- NiSc7Cl12 (R-3, rhombohedral): HSE06 calculated band-gap energy 0.96 eV
- CdIn4I6 (P4/mnc, tetragonal): HSE06 calculated band-gap energy 1.91 eV
- Tl2MnTeO6 (P-31c, trigonal): HSE06 calculated band-gap energy 1.63 eV
- Li2PaO3 (Cmmm, orthorhombic): r2SCAN calculated band-gap energy 0.43 eV
- CrRhGeO6 (P42nm): HSE06 calculated band-gap energy 0.09 eV
- Rb2Sr2(CO3)3 (I213, cubic): HSE06 calculated band-gap energy 6.47 eV
- Cd2Cr3O8 (P-1, triclinic): HSE06 calculated band-gap energy 1.96 eV
- ScSbSe3 (R3m): GW (G₀W₀@r2SCAN) calculated band-gap energy 1.31 eV
- ordered Ba0.5Sr0.5IrN (P-4m2, tetragonal): HSE06 calculated band-gap energy 0.00 eV
- CrNb2Se6 (P-1): HSE06 calculated band-gap energy 0.00 eV
- CsAg2BiS3 (P21/c, monoclinic): HSE06 calculated band-gap energy 1.74 eV
- RbGaAl2Cl8 (R-3, rhombohedral): HSE06 calculated band-gap energy 5.43 eV
- SrCa2MoN4 (Pbca): HSE06 calculated band-gap energy 3.45 eV
- K2CdPu3O12 (P-1, triclinic): r2SCAN+U calculated band-gap energy 1.36 eV
- Sn(IO3)4 (P-1, triclinic): HSE06 calculated band-gap energy 4.21 eV [experimental value: band gap = 3.96 eV]
- Nb3Fe8Ir (R3m, rhombohedral): r2SCAN calculated band-gap energy 0.00 eV
- Ba(H2Se)(SeH)2 (Pmc21, orthorhombic): HSE06 calculated band-gap energy 4.00 eV
- CdRhF5 (C2/c, monoclinic): HSE06 calculated band-gap energy 3.16 eV
- AgGaGe2Se6 (Cc): HSE06 calculated band-gap energy 2.16 eV [experimental value: AgGaGe2Se6 (Fdd2): optical gap = 2.16 eV (single crystal, 300 K, at fixed absorption level 300 cm-1, optical transmission)]
- Ti5Pd4Zn (Pmmm, orthorhombic): r2SCAN calculated band-gap energy 0.00 eV
- Li3Ni2OsO6 (C2/m, monoclinic): HSE06 calculated band-gap energy 2.60 eV
- C6ON2S4F (Cmc21): HSE06 calculated band-gap energy 0.05 eV
- C13H13N3O2 (P21): HSE06 calculated band-gap energy 4.76 eV
- La2ZnPtO6 (C2/m, monoclinic): HSE06 calculated band-gap energy 3.36 eV
- RbLiHgSe2 (I-4m2, tetragonal): r2SCAN+rVV10 calculated band-gap energy 1.12 eV
- C14H8Br2N2O2Re (P-1, triclinic): HSE06 calculated band-gap energy 1.40 eV
- Ba2YCo2F11 (P32, trigonal): HSE06 calculated band-gap energy 5.04 eV
- CaLaCuGe (F-43m, cubic): HSE06 calculated band-gap energy 0.00 eV
- Cs5GeAs3 (Pnma, orthorhombic): HSE06 calculated band-gap energy 1.35 eV
- LaInGe2 (P42mc, tetragonal): r2SCAN calculated band-gap energy 0.00 eV
- AgTa(AsO4)2 (P-3m1, trigonal): HSE06 calculated band-gap energy 4.57 eV
- KAgZnCl4 (P21/m, monoclinic): HSE06 calculated band-gap energy 4.70 eV